First-principles data

HSE06@PBE gives Mg3F2Br4 (I4/mmm) (+2.4% biaxial strain in the (001) plane, other dimensions held) a calculated lowest direct band-gap energy E_dir of 4.423 eV.
PBEsol predicts that rhombohedral InAu2PbSn2 (R3m) has a volume per atom of 25.1 Å³ per atom.
LDA gives Co2PdSi6 (Immm) a formation enthalpy of -0.51 eV/atom.
PBE gives cubic perovskite SrNbO3 (Pm-3m) (remark: doubtful) a density of states N(E) averaged over approximately EF ± 0.2 eV of 0.239 states/eV per atom.
PET-OMat-S (machine-learned potential) predicts that CrMn3Ge4 (R3) (-1.2% uniaxial strain along [0001]) has an E_strained − E_unstrained of 1.382 meV atom⁻¹ and an axial stress under uniaxial loading (tensile positive) of -2.578 GPa.
PBE predicts that InB3N4 (R3m) (at 3 GPa) has a volume per atom of 8.0 Å³ per atom.
PBEsol gives SrRuO3 (I4/mcm) (+1.5% uniaxial strain along [100]) a unit-cell parameter c of 7.882 Å, a ρ_calc of 6.575 g/cm^3, a nearest-neighbor distance averaged over all atoms of 2.086 Å, a shortest O nearest-neighbour distance of 1.971 Å, a distance from O to its farthest first-shell neighbor of 1.981 Å and a mean lateral strain ε_lat of -0.475 %. Experiment gives unstrained SrRuO3 (orthorhombic, Pnma) a density of 6.484 g/cm³.
PBEsol predicts that rhombohedral FeMn3Si4 (R3) has a density of states N(E) averaged over approximately EF ± 0.2 eV of 0.762 states/eV per atom, a spin polarization P close to the Fermi level of -39.62 % and a largest atomic spin magnetic moment of 0.801 μB.
MACE-MPA-0 (machine-learned potential) gives cubic RuRhAl2 (Fm-3m) a formation enthalpy of -0.93 eV/atom.
PBEsol predicts that ZrO2 (Pca21) has a unit-cell parameter a of 5.258 Å, a lattice constant b of 5.054 Å, a unit-cell parameter c of 5.073 Å, a ρ_calc of 6.070 g/cm^3, a nearest-neighbor distance averaged over all atoms of 2.068 Å and a shortest O nearest-neighbour distance of 2.037 Å. In the lab, it shows a = 5.26, b = 5.068, c = 5.077 Å (diffraction, on the paper's own axes). In the lab, ZrO2 (phase not stated) shows a density of 5.9 g/cm³ (ceramic, printed as specific gravity).
PBE predicts that tetragonal HfZrGe2O8 (I-4) ((001) in-plane biaxial strain of -3%) (remark: doubtful) has an E_strained − E_unstrained of 29.26 meV atom⁻¹.
PBE gives cubic Bi (Fm-3m) a density of states N(E) averaged over approximately EF ± 0.2 eV of 0.717 states/eV per atom and an average Fermi velocity of 12.72 10⁵ m/s.
PBE+U predicts that monoclinic NaNi5O6 (C2/m) has a formation enthalpy of -1.24 eV/atom.
PBEsol predicts that In3ScO6 (R3) (+3% shear strain between [1-100] and [11-20]) has a calculated energy band gap of 1.92 eV.
r2SCAN gives cubic NiCu2 (Fm-3m) a formation enthalpy of 0.48 eV/atom.
PBEsol gives tetragonal WO3 (P4/ncc) (P = 4 GPa) a lowest zone-center optical phonon frequency (negative if imaginary) of -53.91 cm⁻¹.